{"compound": "NaCl-type InP", "method": "DFT (LDA)", "electronic density of states near the Fermi level (within about 0.2 eV) [states/eV per atom]": 0.516, "mean magnitude of the group velocity on the Fermi surface [10⁵ m/s]": 7.828, "arithmetic mean of the Voigt and Reuss shear moduli [GPa]": 42.86, "Hill Young's modulus EH [GPa]": 110.9, "stiffness matrix element C11 [GPa]": 182.9, "stiffness matrix element C12 [GPa]": 43.10, "measured": "InP (F-43m): shear modulus = 34 GPa, Young's modulus = 89 GPa"}
{"compound": "NiAs-type MoN", "system": "+4.5% shear deformation between [1-100] and [11-20]", "method": "DFT-PBEsol", "electronic density of states near the Fermi level (within about 0.2 eV) [states/eV per atom]": 0.480, "mean magnitude of the group velocity on the Fermi surface [10⁵ m/s]": 6.886, "strain energy per atom [meV per atom]": 12.99, "shear stress σs [GPa]": 9.454}
{"compound": "HfVCSi", "space_group": "R3m", "method": "DFT-PBE", "electronic density of states near the Fermi level (within about 0.2 eV) [states/eV per atom]": 0.664, "mean magnitude of the group velocity on the Fermi surface [10⁵ m/s]": 2.960, "spin polarization near EF [%]": -0.29, "maximum atom-resolved spin moment [μ_B]": 0.381}
{"compound": "1T-PtSe2", "method": "DFT (LDA)", "electronic density of states near the Fermi level (within about 0.2 eV) [states/eV per atom]": 0.247, "mean magnitude of the group velocity on the Fermi surface [10⁵ m/s]": 4.755}
{"compound": "hcp Sc", "space_group": "P6_3/mmc", "method": "DFT-PBEsol", "electronic density of states near the Fermi level (within about 0.2 eV) [states/eV per atom]": 1.932, "mean magnitude of the group velocity on the Fermi surface [10⁵ m/s]": 2.368, "directionally averaged bare plasma frequency [eV]": 3.943, "intraband plasma energy for polarisation parallel to the basal plane [eV]": 3.229, "ħω_p,c [eV]": 5.078, "directionally averaged resistivity–mean free path product [10⁻¹⁶ Ω m²]": 8.727}
{"compound": "HfMoS5", "space_group": "I4mm", "method": "DFT (LDA)", "electronic density of states near the Fermi level (within about 0.2 eV) [states/eV per atom]": 0.564}
{"compound": "monoclinic SnMoTe4", "space_group": "P2/m", "method": "rev-vdW-DF2", "electronic density of states near the Fermi level (within about 0.2 eV) [states/eV per atom]": 0.662}
{"compound": "Ba2TiTaO6", "space_group": "P4/mmm", "method": "DFT (r2SCAN)", "electronic density of states near the Fermi level (within about 0.2 eV) [states/eV per atom]": 0.233}
{"compound": "monoclinic TiPdSi2", "space_group": "P2_1/m", "system": "+2.4% biaxial strain parallel to (100), zero out-of-plane strain", "method": "DFT-PBEsol", "electronic density of states near the Fermi level (within about 0.2 eV) [states/eV per atom]": 0.344, "strain energy per atom [meV per atom]": 15.54, "average in-plane stress (tensile positive) [GPa]": 6.827}
{"compound": "tetragonal RbLaIrO4", "space_group": "I4mm", "method": "DFT-PBE", "electronic density of states near the Fermi level (within about 0.2 eV) [states/eV per atom]": 0.595}
{"compound": "monoclinic TiW", "space_group": "P2_1/m", "system": "+1.5% biaxial strain parallel to (001), zero out-of-plane strain", "method": "DFT-PBEsol", "electronic density of states near the Fermi level (within about 0.2 eV) [states/eV per atom]": 1.197, "mean magnitude of the group velocity on the Fermi surface [10⁵ m/s]": 3.270, "strain energy per atom [meV per atom]": 9.761, "average in-plane stress (tensile positive) [GPa]": 6.394}
{"compound": "hexagonal IrCu", "space_group": "P-6m2", "system": "uniaxially strained by -2.25% along [1-100]", "method": "DFT-PBEsol", "electronic density of states near the Fermi level (within about 0.2 eV) [states/eV per atom]": 1.154, "mean magnitude of the group velocity on the Fermi surface [10⁵ m/s]": 3.113, "strain energy per atom [meV per atom]": 7.168, "uniaxial stress σ (positive in tension) [GPa]": -8.134}
{"compound": "cubic Ru3Pt", "space_group": "Pm-3m", "method": "r2SCAN+rVV10", "electronic density of states near the Fermi level (within about 0.2 eV) [states/eV per atom]": 0.973, "mean magnitude of the group velocity on the Fermi surface [10⁵ m/s]": 6.057}
{"compound": "MnCuCoNi5", "space_group": "Pmmm", "method": "DFT (r2SCAN)", "electronic density of states near the Fermi level (within about 0.2 eV) [states/eV per atom]": 0.672, "spin polarization near EF [%]": -54.34, "maximum atom-resolved spin moment [μ_B]": 3.470}
{"compound": "L10 NiFe", "space_group": "P4/mmm", "system": "uniaxially strained by +1.5% along [001]", "method": "DFT-PBE", "electronic density of states near the Fermi level (within about 0.2 eV) [states/eV per atom]": 0.631, "mean magnitude of the group velocity on the Fermi surface [10⁵ m/s]": 4.631, "spin polarization near EF [%]": -47.37, "maximum atom-resolved spin moment [μ_B]": 2.701, "strain energy per atom [meV per atom]": 1.534, "uniaxial stress σ (positive in tension) [GPa]": 3.180, "measured": "unstrained Fe0.5Ni0.5 (alloy, Fm-3m): ordered moment = 2.54 μB (single crystal, for Fe, 300 K, disordered, neutron scattering)"}
{"compound": "tetragonal PbCdSSe", "space_group": "P4/mmm", "method": "rev-vdW-DF2", "electronic density of states near the Fermi level (within about 0.2 eV) [states/eV per atom]": 0.153, "mean magnitude of the group velocity on the Fermi surface [10⁵ m/s]": 6.385}
{"compound": "VAu4", "space_group": "I4/m", "system": "-1.2% biaxial strain in the (110) plane", "method": "DFT (LDA)", "electronic density of states near the Fermi level (within about 0.2 eV) [states/eV per atom]": 0.950, "spin polarization near EF [%]": 75.63, "maximum atom-resolved spin moment [μ_B]": 1.712, "strain energy per atom [meV per atom]": 2.626, "average in-plane stress (tensile positive) [GPa]": -2.208, "measured": "unstrained VAu4 (I4/m): ordered moment = 1 μB (for V, pulsed-field magnetization)"}
{"compound": "Zr2CAl MAX phase", "space_group": "P63/mmc", "method": "DFT (r2SCAN)", "electronic density of states near the Fermi level (within about 0.2 eV) [states/eV per atom]": 0.305, "arithmetic mean of the Voigt and Reuss shear moduli [GPa]": 98.59, "Hill Young's modulus EH [GPa]": 236.4, "stiffness matrix element C11 [GPa]": 274.0, "stiffness matrix element C12 [GPa]": 65.35, "stiffness matrix element C13 [GPa]": 65.55}
{"compound": "La2Ni2In", "space_group": "P4/mbm", "system": "+3.38% shear strain between [100] and [001]", "method": "DFT-PBE", "electronic density of states near the Fermi level (within about 0.2 eV) [states/eV per atom]": 0.747, "strain energy per atom [meV per atom]": 2.832, "shear stress σs [GPa]": 1.226}
{"compound": "AuYO2", "space_group": "P3m1", "method": "DFT-PBEsol", "electronic density of states near the Fermi level (within about 0.2 eV) [states/eV per atom]": 0.263, "mean magnitude of the group velocity on the Fermi surface [10⁵ m/s]": 3.973}
{"compound": "FeAs", "space_group": "P63/mmc", "method": "DFT-PBE", "electronic density of states near the Fermi level (within about 0.2 eV) [states/eV per atom]": 0.855, "mean magnitude of the group velocity on the Fermi surface [10⁵ m/s]": 3.416, "spin polarization near EF [%]": -31.91, "maximum atom-resolved spin moment [μ_B]": 0.947, "measured": "FeAs (MnP type, Pnma): ordered moment = 0.51 μB (for Fe, double-helix order)"}
{"compound": "hexagonal ordered Ta0.5Nb0.5C", "space_group": "P-6m2", "method": "DFT (LDA)", "electronic density of states near the Fermi level (within about 0.2 eV) [states/eV per atom]": 0.432, "mean magnitude of the group velocity on the Fermi surface [10⁵ m/s]": 6.131}
{"compound": "CdGa2As2", "space_group": "Cmmm", "method": "MS2", "remark": "doubtful", "electronic density of states near the Fermi level (within about 0.2 eV) [states/eV per atom]": 0.380}
{"compound": "hexagonal TaN", "space_group": "P-62m", "system": "+3% equibiaxial strain in (0001)", "method": "rev-vdW-DF2", "remark": "doubtful: the k-mesh, or the interpolation on it, may be too coarse", "electronic density of states near the Fermi level (within about 0.2 eV) [states/eV per atom]": 0.100}
{"compound": "trigonal ZrWTaC3", "space_group": "P3m1", "system": "at the lattice parameters of TiWTaC3", "method": "MS2", "electronic density of states near the Fermi level (within about 0.2 eV) [states/eV per atom]": 0.305}
{"compound": "Pb2ZrNbO6", "space_group": "P4/mmm", "system": "+3% uniaxial strain along [001], other dimensions held", "method": "TPSS", "electronic density of states near the Fermi level (within about 0.2 eV) [states/eV per atom]": 0.352, "strain energy per atom [meV per atom]": 10.95, "uniaxial stress σ (positive in tension) [GPa]": 8.244}
{"compound": "tetragonal LaIn2Sn", "space_group": "P4/mmm", "system": "+1.5% biaxial strain parallel to (110), zero out-of-plane strain", "method": "DFT-PBE", "remark": "doubtful: the k-mesh, or the interpolation on it, may be too coarse", "electronic density of states near the Fermi level (within about 0.2 eV) [states/eV per atom]": 0.648, "mean magnitude of the group velocity on the Fermi surface [10⁵ m/s]": 4.735}
{"compound": "tetragonal Na2Al2SiSb", "space_group": "P4mm", "method": "DFT (LDA)", "remark": "doubtful", "electronic density of states near the Fermi level (within about 0.2 eV) [states/eV per atom]": 0.298}
{"compound": "bcc Ti", "method": "DFT-PBEsol", "electronic density of states near the Fermi level (within about 0.2 eV) [states/eV per atom]": 2.142, "mean magnitude of the group velocity on the Fermi surface [10⁵ m/s]": 3.136}
{"compound": "MnCoNi6", "space_group": "P4/mmm", "system": "-1.6% biaxial strain in the (001) plane", "method": "DFT-PBEsol", "electronic density of states near the Fermi level (within about 0.2 eV) [states/eV per atom]": 1.164, "spin polarization near EF [%]": -60.20, "maximum atom-resolved spin moment [μ_B]": 3.171, "strain energy per atom [meV per atom]": 4.921, "average in-plane stress (tensile positive) [GPa]": -4.865}
{"compound": "hexagonal ZnSiN2", "space_group": "P-6m2", "method": "DFT-PBEsol", "electronic density of states near the Fermi level (within about 0.2 eV) [states/eV per atom]": 0.398, "mean magnitude of the group velocity on the Fermi surface [10⁵ m/s]": 3.600}
{"compound": "cubic AuS", "space_group": "F-43m", "method": "DFT-PBE", "electronic density of states near the Fermi level (within about 0.2 eV) [states/eV per atom]": 0.761, "mean magnitude of the group velocity on the Fermi surface [10⁵ m/s]": 5.575, "arithmetic mean of the Voigt and Reuss shear moduli [GPa]": 4.07, "Hill Young's modulus EH [GPa]": 11.96, "ν_VRH": 0.471, "longitudinal sound speed in the polycrystalline material [km/s]": 2.976}